{"formula": "Hf3 O8 Si1", "sg": "Immm, #71", "case": "biaxially strained by -1.5% in the (100) plane", "xc": "PET-OMat-S (machine-learned potential)", "volume [Å³/atom]": 11.2}
{"formula": "SnGeSeTe", "case": "sheet", "xc": "DFT-PBE", "lattice constant a [Å]": 4.222, "lattice constant b [Å]": 4.713, "mean distance to the nearest neighbour [Å]": 2.719, "height between the outermost atoms [Å]": 2.800}
{"formula": "Ge4SSe7", "sg": "C2", "case": "+1.5% biaxial strain in the (010) plane", "xc": "PBE+D3(BJ)", "remark": "doubtful: it relaxed to a cell whose proportions differ from the given one's by over 8%", "volume [Å³/atom]": 26.5}
{"formula": "lithium bismuth fluoride LiBiF₄", "sg": "R-3m, #166", "xc": "r²SCAN+D3(BJ)", "formation energy [eV/atom]": -2.63}
{"formula": "Sn4C3Ge", "sg": "Amm2", "xc": "SCAN", "volume [Å³/atom]": 19.1}
{"formula": "Hg5Se2Te3", "sg": "R3m", "xc": "SevenNet-l3i5 (machine-learned potential)", "lowest optical phonon at the zone centre (negative if imaginary) [cm⁻¹]": 14.95}
{"formula": "Mo1 S4 Se2 W2", "case": "2D sheet, -3% equibiaxial in-plane strain", "xc": "DFT-PBEsol", "remark": "doubtful", "electron affinity [eV]": 4.11}
{"formula": "Ge1 Sb7 Zr4", "sg": "Pm, #6", "xc": "DFT-PBEsol", "volume [Å³/atom]": 22.8}
{"formula": "potassium cobalt fluoride KCoF₃", "sg": "P4/mmm, #123", "case": "-0.8% [110] uniaxial strain", "experimental value": "unstrained KCoF3 (Pm-3m): volume 13.49 Å³/atom (diffraction)", "xc": "DFT-PBEsol", "volume [Å³/atom]": 13.0}
{"formula": "Ag1 Ga1 O1 Se1", "sg": "Pmm2, #25", "case": "P = 2 GPa", "xc": "PBE+D3(BJ)", "lattice constant a [Å]": 2.832, "lattice constant b [Å]": 3.825, "lattice constant c [Å]": 6.498, "density [g/cm³]": 6.429, "mean distance to the nearest neighbour [Å]": 2.129, "mean distance from the Ga site to its 2 nearest neighbours [Å]": 1.923}
{"formula": "strontium titanium oxide SrTiO₃", "sg": "R3m, #160", "experimental value": "SrTiO3 (phase not stated): electron mass 4.9 m_e (5.3e+20 carriers per cm³, 4.2 K, density-of-states, all ellipsoids, n-type hydrogen-reduced, magnetic susceptibility)", "xc": "DFT-PBEsol", "remark": "doubtful", "mean electron effective mass [m_e]": 0.60}
{"formula": "Ge1 O4 Sn1", "sg": "P-42₁m, #113", "case": "sheared by +1.12% between the [100] and [001] axes", "xc": "PBE+D3", "energy relative to the unstrained cell [meV/atom]": 0.409, "shear stress [GPa]": 1.026}
{"formula": "orthorhombic BaTiO₃", "case": "+1% [010] uniaxial strain", "xc": "SevenNet-0 (machine-learned potential)", "energy relative to the unstrained cell [meV/atom]": 0.556, "uniaxial stress, positive in tension [GPa]": 1.288}
{"formula": "YSc4GaN6", "sg": "Cm", "xc": "DFT (r2SCAN)", "calculated band gap [eV]": 0.85}
{"formula": "tin lead germanide SnPb₂Ge₃", "sg": "I-4m2, #119", "xc": "PET-MAD-S 1.6 (machine-learned potential)", "volume [Å³/atom]": 31.2}
{"formula": "S3 Sb2 Sc2 Te3", "case": "2D sheet", "xc": "DFT-PBEsol", "ionization energy [eV]": 5.09}